| compound | space group | case | experiment | functional | remark | result |
|---|---|---|---|---|---|---|
| HgCd$_4$SeTe$_4$ | No. 82 | - | - | MACE-MPA-0 (machine-learned potential) | - | formation energy -0.5 eV/atom |
| ZnN$_6$ | No. 5 | -1.6% (001) biaxial strain | - | r²SCAN | - | strain-induced change in total energy 1.126 meV per atom; mean in-plane stress (negative in compression) -0.813 GPa |
| Ir$_2$HfSc | No. 123 | - | - | MS1 | - | formation energy -1.0 eV/atom |
| MgRbSbI$_6$ | No. 149 | pressure: 6 GPa | - | r²SCAN | - | mean atomic volume 36 Å3/atom |
| CaK$_2$GeO$_4$ | No. 82 | - | - | r²SCAN | doubtful | hole effective mass (harmonic mean over directions) 4.679 mₑ |
| HfGe | No. 194 | - | HfGe (Pnma): resistivity = 160 μΩ cm (polycrystal, 293 K, four-probe) | r²SCAN | - | ρ(300 K) 17 μΩ cm |
| SnSTe | No. 24 | - | - | HSE06 | without LO-TO splitting | highest-frequency Γ mode without LO–TO splitting 335 cm⁻¹ |
| NaAlP2Se3S3 | P1 | - | - | r2SCAN+D3(BJ) | - | calculated minimum direct band gap 2.856 eV |
| InCdMoF$_6$ | No. 149 | - | - | PET-OMat-S (machine-learned potential) | - | bulk elastic modulus 28 GPa |
| ZnHg$_3$MgS$_5$ | No. 160 | - | - | HSE06 | - | mean atomic volume 24 Å3/atom |
| zirconium titanate (ZrTiO$_4$) | No. 5 | +3% (001) biaxial strain | unstrained ZrTiO4 (alloy, Pbcn): band gap = 3.65 eV (diffuse reflectance at room temperature) | evGW0@PBEsol | - | calculated minimum direct band gap 5.770 eV |
| Sn$_3$Pb$_3$S$_4$Se$_2$ | No. 156 | under uniaxial strain of -1% in the [0001] direction | - | LDA | doubtful: the k-points may have missed a band edge, or a crossing of bands | calculated minimum direct band gap 0.449 eV |
| MoZrN | No. 31 | - | - | PBEsol | - | aggregate compressional wave velocity V$_P$ 7.001 km/s; polycrystalline transverse sound velocity 3.838 km/s; Debye temperature from elastic constants 535.5 K |
| Na$_3$H$_2$At | No. 139 | - | - | PET-MAD-S 1.6+D3(BJ) (machine-learned potential) | - | formation energy -0.6 eV/atom |
| Au$_4$CaP$_2$ | No. 166 | - | - | PBEsol | - | elastic constant C$_{33}$ 100.9 GPa; elastic constant C$_{44}$ 17.66 GPa; Hill-averaged Poisson ratio 0.417; aggregate compressional wave velocity V$_P$ 3.128 km/s; polycrystalline transverse sound velocity 1.180 km/s; Debye temperature from elastic constants 151.2 K |
| wurtzite-stannite CdCu$_2$SiSe$_4$ | - | +2.25% [100]/[001] shear strain | - | BLYP | - | calculated minimum direct band gap 0.422 eV |
| Rb$_2$I$_2$Br$_3$Cl | No. 160 | - | - | PET-MAD-S 1.6 (machine-learned potential) | - | bulk elastic modulus 11 GPa |
| NbYSe$_4$ | No. 15 | -1% (010) biaxial strain | - | HSE06 | - | mean atomic volume 24 Å3/atom |
| LiCaBN2 | I-4m2 | - | - | N12 | doubtful | hole effective mass (harmonic mean over directions) 3.562 mₑ |
| BiScO$_3$ | No. 148 | - | - | HSE06 | - | calculated minimum direct band gap 3.420 eV |
| Bi$_2$AuGa | No. 160 | - | - | SevenNet-l3i5 (machine-learned potential) | - | elastic constant C$_{44}$ 4.34 GPa; Hill-averaged Poisson ratio 0.452; aggregate compressional wave velocity V$_P$ 2.326 km/s; polycrystalline transverse sound velocity 0.690 km/s; Debye temperature from elastic constants 73.14 K |
| Cd$_2$Au$_2$YMg | No. 164 | +1.5% (0001) biaxial strain | - | LDA | without LO-TO splitting | highest-frequency Γ mode without LO–TO splitting 277 cm⁻¹ |
| HfCu$_2$BaS$_4$ | No. 23 | - | - | DD-RSH-CAM | - | calculated electronic band gap 3.0 eV |
| PtAl$_3$Mo$_4$ | No. 35 | - | - | PBEsol | - | formation energy -0.2 eV/atom |
| PtSn | P213 | - | - | BEEF-vdW | - | density of states within about 0.4 eV of the Fermi energy 0.415 states/eV per atom |
| Zr$_3$S$_3$SeTe$_2$ | No. 157 | - | - | LDA | - | mean atomic volume 24 Å3/atom |
| BeZnSi2Sb4 | I-4 | - | - | r²SCAN | - | mean atomic volume 26 Å3/atom |
| SnAuSb | No. 156 | pressure: 6 GPa | - | vdW-DF-cx | - | density of states within about 0.2 eV of the Fermi energy 0.416 states/eV per atom; ⟨v$_F$⟩ 11.67 10⁵ m/s |
| Ta3Mo2 | R-3m | - | - | PBEsol | - | density of states within about 0.2 eV of the Fermi energy 0.730 states/eV per atom; isotropic shear modulus μ (Hill approximation) 88.21 GPa; Hill-averaged Young's modulus 235.4 GPa; elastic constant C$_{11}$ 347.9 GPa; elastic constant C$_{12}$ 184.9 GPa; elastic constant C$_{13}$ 188.2 GPa |
| LiTlZrF6 | P312 | - | - | r²SCAN | - | lattice parameter a 5.414 Å; c-axis length 6.047 Å; ρ 4.506 g/cc; mean nearest-neighbour distance 2.108 Å; shortest F nearest-neighbour distance 2.017 Å; longest F bond length in the first coordination shell 2.042 Å |
| Rb$_3$CsTeHI | No. 44 | - | - | PBEsol | - | polycrystalline transverse sound velocity 1.266 km/s; Debye temperature from elastic constants 121.7 K |
| Ba3SrNb2O9 | P-3m1 | -1.2% biaxial strain in the (0001) plane | - | PBEsol | without LO-TO splitting | highest-frequency Γ mode without LO–TO splitting 825 cm⁻¹ |